Computed values

Compound; Symmetry; Case; Functional; Remark; Result; experiment
ordered Mg0.25Zn0.75O; P3m1, No. 156; N incorporated on the O sublattice (site 1 of 4), 1/16 substitution; PBEsol0; doubtful; total magnetic moment per cell 1 μ_B; -
Ti3Nb2C2N3; R3m; W substituting for Nb (next to 3 C and 3 N), 16.7% W; DFT (PBE); -; "unit cell dimension a 3.060 Å; length of lattice vector c 38.00 Å; average of the 6 shortest interatomic distances from the doping site 2.168 Å; relative change in volume per atom -0.404 %"; -
diamond-cubic Ge; Fd-3m, No. 227; substitutional As, 1/32 substitution; optB86b-vdW; -; D(E) averaged from about 0.4 eV below to about 0.4 eV above E_F 0.184 states/eV per atom; -
Sc3InYN5; Cm, No. 8; -; PET-MAD-S 1.6 (machine-learned potential); -; ΔE_f -1.70 eV atom⁻¹; -
In2CuLiSe4; I-4, No. 82; neutral Cu-on-In antisite defect (site 2 of 2), periodic cell with 32 atoms; r²SCAN+D3(BJ)-ATM; doubtful: the moment doesn't fit the electron count, so bands are partly filled on this k-mesh; "calculated largest eigenvalue gap in the neighborhood of the Fermi level 0.718 eV; calculated HOMO-LUMO energy gap ΔE_HL 0.000 eV"; undoped In2CuLiSe4 (alloy, I-42d): band gap 1.5 eV
(001)-oriented NbTa2Si6 surface; C222, No. 21; t_film = 13.2 Å; rev-vdW-DF2; -; D(E) averaged from about 0.2 eV below to about 0.2 eV above E_F 0.676 states/eV per atom; -
(001)-oriented epsilon-FeSi surface; -; t_film = 15.6 Å; DFT (r2SCAN); doubtful; WF 4.59 eV; -
SiO2; C2, No. 5; neutral Si interstitial, periodic cell with 24 atoms; DFT (PBE); -; "calculated largest eigenvalue gap in the neighborhood of the Fermi level 2.950 eV; calculated HOMO-LUMO energy gap ΔE_HL 2.950 eV"; undoped SiO2 (amorphous, fused silica): band gap 9.0 eV (298 K)